Simulation summary

compound & space group & system & functional & remark & result & observed \\
\hline
ordered PbS$_{0.25}$Te$_{0.75}$ & C2/m & +1.5% strain applied along the [010] axis & GFN1-xTB (tight binding) & - & strain energy 1.095 meV/atom; tension-positive uniaxial stress 0.837 GPa & - \\
Ba$_{5}$Sb$_{4}$O$_{15}$ & P$\bar{3}$m1 & - & r2SCAN meta-GGA & doubtful: the gap is so narrow that the bands may be inverted & average electron effective mass 0.23 m₀ & - \\
silicon(IV) bromide & I$\bar{4}$2m & 1 GPa & HSE06+D3 & - & a 5.590 Å; c lattice constant 10.35 Å; density 3.569 g/cm^3; average nearest-neighbor distance 2.185 Å; shortest Br–neighbor distance in the first coordination shell 2.185 Å; distance from Br to its farthest first-shell neighbor 2.185 Å & SiBr4 (phase not stated) at ambient pressure: density 3.292 g/cm³ (194 K, solid) \\
ordered Zr$_{0.5}$Ti$_{0.5}$C & P4/mmm & - & r2SCAN meta-GGA & - & intrinsic resistivity at 300 K 25.8 micro-ohm cm & - \\
ordered Mg$_{0.5}$Hg$_{0.5}$Te & I$\bar{4}$2d & - & HSE06 hybrid DFT & - & computed E$_{g}$^dir 1.576 eV; hole effective mass m$_{h}$* harmonically averaged over directions 0.268 m₀; polycrystalline shear modulus in the Voigt-Reuss-Hill approximation 14.29 GPa; VRH-averaged elastic modulus E 38.15 GPa; elastic tensor component C$_{11}$ 49.75 GPa; elastic tensor component C$_{12}$ 32.50 GPa & - \\
TiCrC2 & R3m & on the lattice of TiMoC2 & HSE06 hybrid DFT & without LO-TO splitting & highest-frequency Γ mode without LO–TO splitting 625 cm⁻¹ & - \\
BaPd & P6$_{3}$/mmc & - & MACE-MPA-0 (machine-learned potential) & - & formation enthalpy -0.53 eV atom⁻¹ & - \\
LiAgGa$_{2}$S$_{4}$ & I$\bar{4}$2m & (001)-plane biaxial strain: +1.2% & HSE06 hybrid DFT & - & computed bandgap energy 2.49 eV & - \\
Si2Sb2TeSe5 & P1 & at 2 GPa & HSE06+D3(BJ) & - & computed E$_{g}$^dir 0.714 eV & - \\
Al4P3As & P-4m2 & +2% biaxial strain in the (001) plane & HSE06 hybrid DFT & - & computed E$_{g}$^dir 2.023 eV; strain energy 6.720 meV/atom; avg. in-plane stress (+ = tension) 2.540 GPa & - \\
BaPd$_{2}$Al & P6$_{3}$/mmc & - & SevenNet-l3i5 (machine-learned potential) & - & lowest zone-center optical phonon frequency (negative if imaginary) 32.12 cm⁻¹ & - \\
CaLa3 & P-6m2 & - & r2SCAN meta-GGA & - & mean density of states in a window of roughly ±0.2 eV centred on E$_{F}$ 1.730 states/eV per atom; Drude plasma energy ħω_p averaged over directions 2.799 eV; basal-plane Drude plasma energy ħω_p 3.074 eV; c-axis Drude plasma frequency 2.146 eV; orientationally averaged ρλ figure of merit 16.84 10⁻¹⁶ Ω m²; in-plane ρλ product 14.58 10⁻¹⁶ Ω m² & - \\
Ag$_{3}$VTe$_{4}$ & P$\bar{4}$3m & - & AM05 & - & K$_{0}$ 21 GPa & - \\
LaHBr$_{2}$ & R3m & same cell size and shape as LaHCl$_{2}$ & HSE06+D3 & without LO-TO splitting & highest-frequency Γ mode without LO–TO splitting 1095 cm⁻¹ & - \\
Sc4Zn3AgSn4 & Imm2 & - & r2SCAN meta-GGA & - & density 6.589 g/cm^3; average nearest-neighbor distance 2.789 Å; a 4.604 Å; cell parameter along the b axis 13.18 Å; c lattice constant 7.964 Å; ⟨d$_{NN}$⟩ (Ag site, 3-fold coordination) 2.681 Å & - \\
cubic BaNbO$_{3}$ & - & - & MACE-MPA-0 (machine-learned potential) & - & cell volume per atom 14.3 Å^3/atom & volume 13.18 Å³/atom (diffraction) \\